Simulation summary

Q: What does PBE give for BaNCSCl (P2_1/m) (uniaxial strain ∥ [010]: +3%)?
A: The ε(0) is 8.

Task: estimate the PBEsol result for Cd2SSe (R3m) (remark: doubtful).
Answer: ε(0) 11

Task: estimate the PBEsol result for InAl3O6 (R3).
Answer: ε(0) 12

Task: estimate the PBEsol result for willemite-II Si3N4 (I-43d).
Answer: ε(0) 9
In the lab, Si3N4 (phase not stated) shows a static permittivity of 7.5 (300 K).

Q: What does PBEsol give for Na5Cl4Br (R-3m) ((0001) in-plane biaxial strain of -2.25%, no out-of-plane cell relaxation)?
A: The ε(0) is 5.

Q: What does PBEsol give for LiC (Immm) ((010) in-plane biaxial strain of +3%, no out-of-plane cell relaxation)?
A: The ε(0) is 7.

Task: estimate the PBE result for SnO2 (I4_1/amd) (same cell size and shape as TiO2).
Answer: ε(0) 10
In the lab, unstrained SnO2 (P42/mnm) shows a static permittivity of 9 (ceramic).

Task: estimate the PBE result for α-PbO2-type GeO2.
Answer: ε(0) 15
As measured, GeO2 (P42/mnm) has a static permittivity of 14.5 (single crystal, in the basal plane, infrared reflectance).